Crystal	Space group	System	Method	Theoretical band gap [eV]	measured
ScInSi2O7	C2	+1% axial strain in the [010] direction	revPBE	3.57	-
RuCoGeSi	P4mm	-	LDA (VWN)	0.00	-
LaScBiAlO6	R3	+3.6% shear strain between [11-20] and [1-100]	optB88-vdW	2.46	-
Sc8InGaAl2N12	P-1	-4.5% (001) biaxial strain	HSE	1.57	-
Hg2AsF	R3m	pressurized to 10 GPa	GGA-PBEsol	0.00	-
tetragonal barium peroxide	I4/mmm	+2% axial strain in the [100] direction	GLLB-SC	5.33	-
ordered Zr0.5Ti0.5O2	P21/c	-	HSE	3.75	Zr0.5Ti0.5O2 (alloy, Pbcn): band gap = 3.65 eV (diffuse reflectance at room temperature)
Ga5AlN6 (gallium aluminum nitride)	Cm	-	HSE06@PBE	3.28	-
Sc-Zr-Ru-Ni compound ScZrRu3Ni3	P-4m2	-0.8% axial strain in the [110] direction	optB88-vdW	0.00	-
antimony(III) telluride	-	ultrathin sheet	GGA-PBEsol	0.68	-
cubic LaFeO3	Pm-3m	-	WC	0.00	-
TiW2NbC4 (titanium tungsten niobium carbide)	Pmm2	pressurized to 15 GPa	GGA-PBE	0.00	-
Hf2ZrTiO8 (hafnium zirconium titanium oxide)	Pmm2	pressurized to 4.5 GPa	rSCAN	3.11	-
InGaSeTe	Ima2	-	GGA-PBE	0.00	-
TaWZr2Si4 (tantalum tungsten zirconium silicide)	Pmmm	pressurized to 2.5 GPa	RPBE	0.00	-
ordered Cd0.5Zn0.5S	P-4m2	-	TPSS	1.68	-